Calculated properties

SiN (Pbca); r2SCAN, averaged at 300 K; ⟨m_h*⟩: 0.50 mₑ
rhombohedral MoSe2; r2SCAN+D4, averaged at 300 K; ⟨m_h*⟩: 0.90 mₑ [measured: MoSe2 (P63/mmc): hole mass 0.6 m_e (monolayer, 80 K, micro-ARPES)]
AsCrO4 (Cmmm, no. 65); r2SCAN, averaged at 300 K; ⟨m_h*⟩: 2.75 mₑ
Br2GeP2 (P21, no. 4); r2SCAN+rVV10, averaged at 300 K; ⟨m_h*⟩: 0.46 mₑ
LuN2Sc (P4/mmm, no. 123); a calculation of effective masses (r2SCAN on HSE06's structure, without spin-orbit coupling); ⟨m_h*⟩: 0.42 mₑ; m*_DOS,e: 0.58 mₑ; effective electron mass m_n* in the direction of lowest mass: 0.20 mₑ; maximum directional electron effective mass: 0.21 mₑ; vertical energy gap from the conduction band edge to the next band up: 2.61 eV; m*_DOS,h: 0.72 mₑ
Cu2MgTe2 (P-3m1, no. 164); PBE, averaged at 300 K; ⟨m_h*⟩: 1.05 mₑ
ZnGeAsP (I212121); a calculation of effective masses (r2SCAN on HSE06's structure, without spin-orbit coupling); ⟨m_h*⟩: 0.36 mₑ; m*_DOS,e: 0.27 mₑ; effective electron mass m_n* in the direction of lowest mass: 0.19 mₑ; maximum directional electron effective mass: 0.20 mₑ; vertical energy gap from the conduction band edge to the next band up: 0.42 eV; m*_DOS,h: 0.55 mₑ
MnInAsSe (R3m); r2SCAN, averaged at 300 K; ⟨m_h*⟩: 0.53 mₑ
ordered ScOI0.5Cl0.5 (Pmm2, no. 25); r2SCAN+D4, averaged at 300 K; ⟨m_h*⟩: 0.59 mₑ
AlO6SbSr2 (R3, no. 146); a calculation of effective masses (r2SCAN on HSE06's structure, without spin-orbit coupling); ⟨m_h*⟩: 3.58 mₑ; m*_DOS,e: 0.45 mₑ; effective electron mass m_n* in the direction of lowest mass: 0.40 mₑ; maximum directional electron effective mass: 0.59 mₑ; vertical energy gap from the conduction band edge to the next band up: 3.02 eV; m*_DOS,h: 13.03 mₑ
KAg3Se2 (C2/m); a calculation of effective masses (r2SCAN on HSE06's structure, without spin-orbit coupling); ⟨m_h*⟩: 0.71 mₑ; m*_DOS,e: 0.15 mₑ; effective electron mass m_n* in the direction of lowest mass: 0.14 mₑ; maximum directional electron effective mass: 0.21 mₑ; vertical energy gap from the conduction band edge to the next band up: 1.50 eV; m*_DOS,h: 2.13 mₑ
ordered PbInI0.5Br2.5 (P1, no. 1); r2SCAN, averaged at 300 K; ⟨m_h*⟩: 0.907 mₑ
NiSe6I2 (P-1); r2SCAN+rVV10, averaged at 300 K; ⟨m_h*⟩: 1.70 mₑ
CrGeS4Tl (Pm, no. 6); r2SCAN, averaged at 300 K; ⟨m_h*⟩: 1.61 mₑ
O4SrZn3 (I-42m, no. 121); a calculation of effective masses (r2SCAN on HSE06's structure, without spin-orbit coupling); ⟨m_h*⟩: 3.78 mₑ; m*_DOS,e: 0.28 mₑ; effective electron mass m_n* in the direction of lowest mass: 0.28 mₑ; maximum directional electron effective mass: 0.28 mₑ; vertical energy gap from the conduction band edge to the next band up: 3.95 eV; m*_DOS,h: 6.99 mₑ
HfIn2S5 (P-3m1, no. 164); r2SCAN+rVV10, averaged at 300 K; ⟨m_h*⟩: 2.40 mₑ
GePtSe (Pca21, no. 29); r2SCAN+rVV10, averaged at 300 K; ⟨m_h*⟩: 0.34 mₑ
LiZnP (F-43m); r2SCAN, averaged at 300 K; ⟨m_h*⟩: 0.37 mₑ
ClCuSeTe (P21/c, no. 14); r2SCAN+rVV10, averaged at 300 K; ⟨m_h*⟩: 2.26 mₑ
ordered BiSBr0.5Cl0.5 (P3m1, no. 156); r2SCAN+D4, averaged at 300 K; ⟨m_h*⟩: 2.41 mₑ
ordered Mg0.5Zn0.5Te (F-43m, no. 216); r2SCAN, averaged at 300 K; ⟨m_h*⟩: 0.72 mₑ
NaO2Sb (C2/c, no. 15); r2SCAN, averaged at 300 K; ⟨m_h*⟩: 1.30 mₑ
AlGeSe (P2/m); a calculation of effective masses (r2SCAN on HSE06+D3's structure, without spin-orbit coupling); ⟨m_h*⟩: 0.28 mₑ; m*_DOS,e: 0.66 mₑ; effective electron mass m_n* in the direction of lowest mass: 0.29 mₑ; maximum directional electron effective mass: 1.52 mₑ; vertical energy gap from the conduction band edge to the next band up: 0.63 eV; m*_DOS,h: 0.85 mₑ
InGa2AsP2 (C2); r2SCAN+rVV10, averaged at 300 K; ⟨m_h*⟩: 0.43 mₑ